ZnHg₂Cd₃Te₆ [P3m1], (0001) biaxial strain, ε = +2.4% / Stillinger-Weber (force field) / volume 34 Å³/atom
Ga₃Zn₃Hf [R-3m] / PBEsol / volume 17 Å³/atom
Cu₂BeF₄ [I-42m] / PET-MAD-S 1.6 (machine-learned potential) / lowest optical phonon at the zone centre (negative if imaginary) -91.01 cm⁻¹
SeO₂ [Pmc2₁], (100) biaxial strain, ε = -0.75% / r2SCAN+D3(BJ) / calculated band gap 4.1 eV
C₂H₄O₂SSe [Pc] / DD-PBE0 / calculated band gap 6.0 eV
TiRuAs [P-62m] / PBEsol / formation energy -0.7 eV/atom
kesterite-type SnZnCu₂S₄, (110) biaxial strain, ε = +0.8% / r2SCAN / volume 20 Å³/atom; vs measured: unstrained SnZnCu2S4 (I-4): volume = 20.02 Å³/atom (293 K, diffraction)
AlYCO [R-3m] / SevenNet-l3i5 (machine-learned potential) / shear modulus (Hill average) 91.55 GPa / Young's modulus (Hill average) 230.2 GPa / elastic constant C11 280.5 GPa / elastic constant C12 87.09 GPa / elastic constant C13 103.7 GPa / elastic constant C33 271.9 GPa
Ni₂IrSi₄ [R-3m] / PBEsol / density of states within about 0.2 eV of the Fermi level 0.304 states/eV per atom / shear modulus (Hill average) 69.77 GPa / Young's modulus (Hill average) 185.3 GPa / elastic constant C11 248.5 GPa / elastic constant C12 175.5 GPa / elastic constant C13 97.20 GPa
W₄Ge₃Si₅ [Cm], (010) biaxial strain, ε = +1.2% / r2SCAN / longest distance from Si to its first shell of neighbours 2.742 Å / strain normal to the (010) plane -0.398 %
HgInLaS₃ [Cmcm] / PBEsol / shear modulus (Hill average) 12.78 GPa / Young's modulus (Hill average) 33.59 GPa / Poisson's ratio (Hill average) 0.314 / longitudinal speed of sound in a polycrystal 2.894 km/s / transverse speed of sound in a polycrystal 1.506 km/s
Al₆Cu₂CoPt [P3m1] / GAM / density of states within about 0.2 eV of the Fermi level 0.242 states/eV per atom
In₂Cu₄AgNi₅ [Cm] / HSE06 / formation energy 0.0 eV/atom
Sn₄Au₂Pd [R-3m] / PBEsol+DMFT / largest lasting moment of a d shell in the paramagnet 0.021 μB / largest instantaneous moment of a d shell 0.685 μB / mass enhancement of the quasiparticles 1.004
Ga₂AgS₃Cl [Cm] / PET-MAD-S 1.6 (machine-learned potential) / shear modulus (Hill average) 15.96 GPa / Young's modulus (Hill average) 41.22 GPa / Poisson's ratio (Hill average) 0.291 / longitudinal speed of sound in a polycrystal 3.761 km/s / transverse speed of sound in a polycrystal 2.042 km/s / elastic Debye temperature 236.9 K
Ta5Pd2 [I4/mmm] / MS1 / calculated band gap 0.0 eV